Calculated properties

CuSiO3 (Pmma), +0.5% biaxial strain in the (001) plane; r2SCAN-L (remark: not the ground state); largest spin moment on one atom: 0.668 μB
Al2SeSi (I-42d, tetragonal); PET-OMAD-S (machine-learned potential); lowest optical phonon at the zone centre (negative if imaginary): 88.73 cm⁻¹; mean lattice thermal conductivity at 300 K: 15.86 W/(m K); lattice thermal conductivity across the c axis at 300 K: 16.54 W/(m K); lattice thermal conductivity along the c axis at 300 K: 14.50 W/(m K); mean lattice thermal conductivity at 300 K with a single isotope of each element: 16.39 W/(m K)
Ca2N4SnZr (P2/m, monoclinic), under 6 GPa; HSE06; calculated band gap: 2.2 eV
SrCaAuAg (Amm2); PET-OMAD-S (machine-learned potential) (remark: without LO-TO splitting); highest zone-center phonon: 162 cm⁻¹
AlTa8 (I4/mmm, tetragonal), under biaxial strain of -1% in the (001) plane; r2SCAN; volume: 18 Å³ per atom
Cu2S4SiZn (Pc, monoclinic), +1% uniaxial deformation along [100]; r2SCAN; volume: 18 Å³ per atom; vs observed: unstrained Cu2S4SiZn (Pmn21): volume 18.26 Å³/atom (296 K, diffraction)
B2CdO4 (Cccm, orthorhombic), -0.8% uniaxial deformation along [100]; HSE06; calculated band gap: 4.9 eV
CdIn2O4 (P-42m, tetragonal); HSE06; formation energy: -1.2 eV per atom
AlS2Sb3Se4 (Cm, monoclinic); HSE06 (remark: doubtful: two programs disagree under PBEsol); lattice constant b: 7.408 Å
GaMgPd2 (Cmcm, orthorhombic); PET-OMat-S (machine-learned potential); volume: 15 Å³ per atom
K2H6PbO6 (R-3); PBEsol (remark: doubtful: it relaxed to a cell whose proportions differ from the given one's by over 8%); calculated band gap: 2.2 eV
Ni3WZn2 (P4/mmm, tetragonal); r2SCAN; lattice constant a: 2.665 Å; lattice constant c: 10.20 Å; density: 11.25 g/cm³; mean distance to the nearest neighbour: 2.517 Å; mean distance from Zn to its 12 nearest neighbours: 2.555 Å